DFT results

| crystal | space group | system | functional | remark | result | observed |
|---|---|---|---|---|---|---|
| Hf3N2O3 | No. 63 | at a pressure of 8 GPa | PBE | - | volume per atom 14 Å3/atom | - |
| GeC | R-3m | at 6 GPa | GLLB-SC | - | theoretical lowest direct band-gap energy E_dir 1.222 eV | - |
| ScInAlN3 | No. 12 | - | LDA | - | volume per atom 11 Å3/atom | - |
| RuTaO4 | P21/c | - | SevenNet-0 (machine-learned potential) | without LO-TO splitting | top zone-centre optical mode 690 cm⁻¹ | - |
| In8P3As5 | No. 6 | (001)-plane biaxial strain: +2% | r²SCAN | - | longest As–X distance (X = first-shell neighbor) 2.678 Å; ε⊥ (normal to the (001) plane) -1.138 % | - |
| KLiBi2O6 | No. 155 | -3% [1-100] uniaxial strain | HSE06@PBE | - | theoretical lowest direct band-gap energy E_dir 0.863 eV | - |
| Ba2TiTaO6 | No. 123 | (001)-plane biaxial strain: -3% | SevenNet-l3i5 (machine-learned potential) | - | elastic strain energy 28.55 meV/atom; mean in-plane normal stress in the tension-positive convention -11.85 GPa | - |
| In2GaAlO6 | No. 8 | (001)-plane biaxial strain: +4.5% | MACE-MPA-0 (machine-learned potential) | - | elastic strain energy 21.74 meV/atom; mean in-plane normal stress in the tension-positive convention 5.872 GPa | - |
| SnGeN2 | No. 46 | (001) plane strained biaxially by -2.25%, remaining dimensions unchanged | vdW-DF-C09 | - | electron band mass 0.24 m_0 | - |
| Rb2SrGeI6 | No. 123 | at a pressure of 1.5 GPa | HSEsol | - | theoretical energy band gap 1.7 eV | - |
| MgZnF4 | No. 65 | - | HSE06@PBE | - | theoretical energy band gap 7.3 eV | - |
| tungsten ditelluride (WTe2) | - | nanosheet | PBE | - | electron affinity 3.6 eV | - |
| SiCO4 | No. 4 | (010)-plane biaxial strain: +0.8% | PBE | - | volume per atom 11 Å3/atom | - |
| PtAuSn2 | No. 164 | - | PBE | - | wavenumber of the lowest-lying optical phonon at the Brillouin zone centre (negative if imaginary) 50.94 cm⁻¹ | - |
| half-Heusler ScPdSb | No. 216 | (110)-plane biaxial strain: +2.25% | PBE | without LO-TO splitting | top zone-centre optical mode 202 cm⁻¹ | - |
| La2VMoN4 | No. 187 | (0001)-plane biaxial strain: +2% | PBEsol | - | volume per atom 12 Å3/atom | - |
| Y2InGaO6 | No. 187 | - | PBE | - | volume per atom 14 Å3/atom | - |
| natrite (sodium carbonate) | - | (010)-plane biaxial strain: +1% | GLLB-SC | - | theoretical energy band gap 8.0 eV | - |
| SnTiC2 | R-3m | at 6 GPa | PBE | - | theoretical energy band gap 0.0 eV | - |
| RuIrCu2Al5 | No. 25 | - | PBE | - | magnetic moment per atom 0.1 Bohr magnetons per atom | - |
| cubic cadmium sulfide | No. 216 | - | Stillinger-Weber (force field) | without LO-TO splitting | top zone-centre optical mode 383 cm⁻¹ | CdS (F-43m): highest zone-centre phonon 246 cm⁻¹ (film, 4.1 nm, 100 K, in situ resonant Raman) |
| Sb2TiAlO6 | No. 25 | - | PET-OMat-S (machine-learned potential) | without LO-TO splitting | top zone-centre optical mode 708 cm⁻¹ | - |
| Y2SSe2 | No. 187 | (0001)-plane biaxial strain: +2% | SCAN | - | volume per atom 31 Å3/atom | - |
| 2H-copper indium oxide | - | - | PBE | without LO-TO splitting | top zone-centre optical mode 676 cm⁻¹ | CuInO2 (3-layer polytype, R-3m): highest zone-centre phonon 678 cm⁻¹ (powder, Raman) |
| TaNb2N3 | No. 71 | - | MACE-MPA-0 (machine-learned potential) | - | volume per atom 11 Å3/atom | - |
| AgCuAl2 | R3m | +2% biaxial strain in the (11-20) plane | PBE | - | unit-cell edge length a 2.917 Å; c 26.46 Å; volumetric mass density 5.870 g/cm³; avg. NN distance rNN 2.684 Å; shortest Cu–X distance (X in the first shell) 2.567 Å; longest Cu–X distance (X = first-shell neighbor) 2.917 Å | - |
| copper tungsten sulfide (Cu2WS4) | - | nanosheet, ΔL/L0 = +4% along the in-plane direction orthogonal to a shortest lattice vector, other dimensions clamped | PET-OMat-S (machine-learned potential) | - | wavenumber of the lowest-lying optical phonon at the Brillouin zone centre (negative if imaginary) 89.76 cm⁻¹ | - |
| BaNiIn4 | No. 51 | - | PBE | - | magnetic moment per atom 0.0 Bohr magnetons per atom | - |
| CdZn3S2Se2 | R3m | - | Stillinger-Weber (force field) | - | bulk modulus K 73 GPa | - |
| palladium metaarsenate (PdAs2O6) | No. 162 | - | PBE | - | volumetric mass density 5.918 g/cm³; avg. NN distance rNN 1.915 Å; unit-cell edge length a 4.931 Å; c 4.694 Å; Pd-site bond length averaged over the 6 nearest neighbours 2.242 Å | a = 4.817 Å (5 K, neutron powder diffraction) |
| α-stannous pyrophosphate | No. 14 | (001) plane strained biaxially by +3%, remaining dimensions unchanged | PBE0@PBE | - | theoretical lowest direct band-gap energy E_dir 5.318 eV | - |
| WVC2 | No. 156 | - | PET-OMat-S (machine-learned potential) | - | modulus of rigidity (Hill average) 33.58 GPa; Hill Young's modulus EH 95.78 GPa; single-crystal elastic constant C11 258.4 GPa; single-crystal elastic constant C12 189.1 GPa; single-crystal elastic constant C13 199.8 GPa; single-crystal elastic constant C33 251.7 GPa | - |